Calculated properties

SbBr₃ (R3̄) was studied in r²SCAN+rVV10, where its shear modulus equals 4 GPa and its Young's modulus equals 11 GPa.
Within DFT (r2SCAN), the (112̄0) surface plane of InBO₃ (P6₃22) is found to have a surface energy of 1.4 J/m2.
Within DFT (r2SCAN), TeSe₂ (C2) is found to have a formation energy of 0.0 eV/atom.
A neutral Mo-site vacancy in LaMoS₃ (R3̄) was studied in DFT (r2SCAN), where its change of the net moment by a vacancy equals 0.00 μB.
In the lab, Lu2SiO5 (C2/c) shows a shear modulus of 71 GPa (polycrystal, 295 K, impulse excitation) and a Young's modulus of 176 GPa (polycrystal, 295 K, impulse excitation). Within DFT (r2SCAN), Lu2SiO5 (P21/c) is found to have a shear modulus of 57 GPa and a Young's modulus of 148 GPa.
FrTh2As3 (P-3m1) was studied in r²SCAN+rVV10, where its density equals 7.62 g/cm³ and its energy above competing phases equals 16 meV/atom.
TiNbAl₂ (I4/mmm) was studied in r²SCAN, from the Fermi surface, where its mean plasma frequency equals 4.78 eV.
BaZr₆Sn (Cmcm) was studied in DFT (r2SCAN), where its magnetic moment equals 0.0 μB/atom.
Experiment gives In0.5Ga1.5O3 (alloy) a band gap of 4.55 eV (film). Experiment gives In0.5Ga1.5O3 (alloy, monoclinic beta-Ga2O3 type (dominant), C2/m) a band gap of 4.55 eV (film). ordered In₀.₅Ga₁.₅O₃ (P1̄) was studied in hybrid DFT (HSE06), where its calculated least direct gap equals 3.73 eV, its calculated band gap with spin-orbit coupling equals 3.71 eV, its density equals 6.10 g/cm³ and its energy above competing phases equals 20 meV/atom.
KSc₃O₄ (R3̄m) was studied in DFT (r2SCAN), where its density equals 4.02 g/cm³, its energy above competing phases equals 151 meV/atom, its cohesive energy equals 6.10 eV/atom and its states at Fermi level equals 0.28 per eV per atom.
Sc₃Os₂Si₃ (Cmcm) was studied in DFT (r2SCAN), where its formation energy equals -0.9 eV/atom.
Within r²SCAN+rVV10, SiB₆CP₆ (R3m) is found to have a density of 3.01 g/cm³, an energy above competing phases of 28 meV/atom, a cohesive energy of 5.56 eV/atom and a states at Fermi level of 0.02 per eV per atom.
Cd₂SnGeN₄ (Pmn2₁) was studied in DFT (r2SCAN), where its magnetic moment equals 0.0 μB/atom.
Zn₄PdO₆ (C2/m) was studied in hybrid DFT (HSE06), where its magnetic moment equals 0.0 μB/atom.
Within the study of a defect (r²SCAN, against HSE06's band edges), Ni on Cu's site in chalcopyrite CuGaS2 (I-42d) is found to have a defect's formation energy in mid-gap, under the growth that favours it of 0.30 eV.
Hf₄TlGaPbN₂ (Pmn2₁) (compare: mixture) was studied in RPBE, where its band gap in RPBE equals 0.00 eV.
AgPtO3 (C2/m) was studied in DFT (r2SCAN) (remark: the magnetic order is undecided), where its largest atomic moment equals 0.27 μB, its magnetisation equals 0.00 T, its size of the spin polarisation at Fermi level equals 0.00 % and its lead of parallel spins over the best other order equals -0.6 meV per magnetic atom.
Within r²SCAN+rVV10, Mg₄GeBiI (P3̄m1) is found to have a step in the vacuum level across a free layer of 0.00 eV.
Within DFT (r2SCAN), Ca₄Ga₂PaTaO₁₂ (P1̄) is found to have a calculated band gap of 3.7 eV.
RaHfTe3 (Cmcm) was studied in r²SCAN+rVV10, where its formation energy equals -1.4 eV/atom.
Within r²SCAN, without spin-orbit coupling, averaged at 300 K, over all directions, Ca₆HgI₁₂ (R3̄) is found to have a mean hole mass of 12.47 mₑ.
The (0001) surface plane of U₂CN₂ (P3̄m1) was studied in DFT (r2SCAN), where its surface energy equals 1.1 J/m2.
Within DFT (r2SCAN), Zn₃CoSe₄ (P4̄m2) is found to have a shear modulus of 29 GPa and a Young's modulus of 77 GPa.
The (2 1 0) surface plane of normal spinel Mg₂SnO₄ (Fd3̄m) was studied in DFT (r2SCAN), where its surface energy equals 1.8 J/m2.
The (10-14) surface of Ba5Ru2O9I2 (P63mc) was studied in r²SCAN+rVV10 (remark: may be polar), where its surface energy equals 0.8 J/m2.
Rb2BeSiS4 (C2/c) was studied in DFT (r2SCAN), where its mean surface energy of the equilibrium shape equals 0.25 J/m², its share of the equilibrium shape on its main form of face equals 20 %, its flatness of the equilibrium shape equals 1.45, its elongation of the equilibrium shape equals 1.06, its sphericity of the equilibrium shape equals 0.89 and its formation energy of a 5 nm particle equals -1.201 eV per atom.
Within r²SCAN+rVV10, RaCdSiTe₄ (Ama2) is found to have a magnetic moment of 0.0 μB/atom.
Ti₄Al₂Bi (P4/nmm) was studied in DFT (r2SCAN), where its largest atomic moment equals 0.97 μB, its magnetisation equals 0.00 T, its size of the spin polarisation at Fermi level equals 0.00 % and its lead of parallel spins over the best other order equals -59.8 meV per magnetic atom.
ZnRe₂N₄ (Pnnm) was studied in DFT (r2SCAN), where its bulk modulus equals 175 GPa.
LuBi2O4Cl (P4/mmm) was studied in r²SCAN+U, where its formation energy equals -2.3 eV/atom.
The (112̄1) surface plane of AlB2-type YB₂ was studied in DFT (r2SCAN), where its work function equals 2.5 eV.
Zr3C2 (Fddd) was studied in DFT (r2SCAN), where its shear modulus equals 112 GPa and its Young's modulus equals 273 GPa.